tetragonal HfZr3O8 (#111) by HSE06@PBE → calculated minimum direct band gap 6.258 eV
monoclinic Y2GeSiO7 (#12), ordered C2/m structure with 0% unlike-atom pairs by SevenNet-l3i5+D3(BJ) (machine-learned potential) → formation energy -2.97 eV atom⁻¹
tetragonal SnGeSe2 (#123) by PET-OMat-S (machine-learned potential) → V/N 25.4 Å^3/atom
2H-WSe2, -2% biaxial strain parallel to (0001) by LDA → lowest optical-branch frequency at the BZ center (negative for an imaginary mode) 25.48 1/cm
trigonal NbWSSe3 (#156) by PBE+D3(BJ) → formation energy -0.77 eV atom⁻¹
monoclinic Sc2TiSiO7 (#8) by PBE → V/N 12.6 Å^3/atom
In2SbF, free-standing 2D crystal by HSE06 (remark: doubtful) → electron affinity χ 3.19 eV
hexagonal TaMoPt2Se8 (#187), uniaxially strained by +1.6% along [1-100], zero transverse strain by rev-vdW-DF2 → near-Fermi-level density of states (DOS, window half-width ≈ 0.4 eV) 0.554 states/eV per atom, ΔE vs. the undeformed cell 1.855 meV atom⁻¹, uniaxial stress (tension positive) 1.752 GPa
tetragonal ZrTiO4 (#119), uniaxial strain ε = +3% along [001] by PBE → V/N 13.3 Å^3/atom
cubic Pr3InN (#221), -1.6% biaxial strain parallel to (001) by PBEsol → total magnetic moment per atom 1.35 μB/atom
rorisite (CaFCl) (P4/nmm) by AM05 (remark: doubtful) → harmonic mean of the directional hole effective masses 1.579 m₀
hexagonal BaBr2 by PET-OMAD-S (machine-learned potential) → V/N 32.7 Å^3/atom [lab value: BaBr2 (Pnma): volume 33.90 Å³/atom (diffraction)]
monoclinic Ag2CuIn3Sn2 (#6) by PET-OMAD-S (machine-learned potential) → formation energy 0.03 eV atom⁻¹
CaO2 (I4/mmm), on the lattice of SrO2 by PBE0 → calculated minimum direct band gap 5.381 eV
rhombohedral Sc2AlN3 (#146) by PBE → V/N 12.6 Å^3/atom
dhcp Al (P63/mmc) by PBEsol → V/N 16.2 Å^3/atom [lab value: Al (Fm-3m): volume 16.60 Å³/atom (diffraction)]